First-principles data

compound & symmetry & case & functional & remark & result & expt. \\
\hline
AlGaN2 & P3m1 & - & PET-OMat-S+D3(BJ) (machine-learned potential) & - & bulk modulus B 190 GPa & - \\
BiInSb$_{2}$S$_{3}$Te$_{3}$ & Pm & - & vdW-DF-C09 & - & theoretical electronic band gap 0.3 eV & - \\
Ga$_{4}$Pd & Ccce & - & GGA-PBEsol & doubtful & DOS near E$_{F}$ (about ±0.2 eV) 0.319 states/eV per atom & - \\
C$_{5}$H$_{5}$NSe$_{3}$ & P$\bar{1}$ & - & rVV10 & - & average electron effective mass 0.80 mₑ & - \\
Cd2SnO3 & P-3m1 & - & DFT-LDA & - & DOS near E$_{F}$ (about ±0.2 eV) 0.135 states/eV per atom & - \\
ZrAgZn & P-62m & - & r²SCAN & - & bulk modulus B 116 GPa & - \\
C10H10Cl2HgN6O2 & P-1 & at 1.5 GPa & DD-RSH-CAM & - & theoretical lowest direct bandgap 5.337 eV & - \\
Hg$_{3}$S$_{2}$Te & Cm & - & r²SCAN & - & density ρ 7.560 g/cc; average nearest-neighbour interatomic distance 2.617 Å & - \\
Zn$_{2}$BaCs$_{2}$Se$_{4}$ & C2/m & - & r²SCAN & - & average volume per atom 33 A^3/atom & - \\
C18H4Cl4N4S4 & P-1 & at 2 GPa & DFT-LDA & - & theoretical electronic band gap 1.1 eV & - \\
Co$_{3}$MoSi$_{4}$ & R3 & (0001) biaxial strain, ε = +1% & LDA (VWN) & - & DOS near E$_{F}$ (about ±0.2 eV) 0.753 states/eV per atom & - \\
Ni12In3Sn & P4/mmm & - & DFT-LDA & - & net magnetization 0.1 μ_B/atom & - \\
V$_{3}$Se$_{2}$Te$_{4}$ & P$\bar{6}$m2 & - & optB86b-vdW & doubtful: it includes the strain energy of another functional's geometry & formation energy -0.4 eV per atom & - \\
strontium stannate (SrSnO$_{3}$) & Imma & (100) biaxial strain, ε = -1% & HSE & - & average volume per atom 13 A^3/atom & unstrained SrSnO3 (Pnma): volume 13.13 Å³/atom (diffraction) \\
WRu4Al3 & I4/mmm & - & GGA-PBEsol & - & elastic tensor component C$_{33}$ 424.8 GPa; elastic tensor component C$_{44}$ 124.4 GPa; Poisson's ratio (Voigt–Reuss–Hill average) 0.279; longitudinal wave speed c$_{L}$ in a polycrystal 6.444 km/s; transverse sound velocity v$_{t}$ of the polycrystalline aggregate 3.570 km/s; elastic-constant Debye temperature T$_{D}$ 496.7 K & - \\
silicon disulfide (SiS$_{2}$) & P6$_{3}$/mmc & - & r2SCAN+D3(BJ) & - & density ρ 2.827 g/cc; average nearest-neighbour interatomic distance 2.354 Å; length of lattice vector a 3.217 Å; lattice constant c 12.09 Å; minimum Si–neighbor distance d$_{min}$ 2.354 Å & SiS2 (Ibam): density 2020 kg/m³ (298 K) \\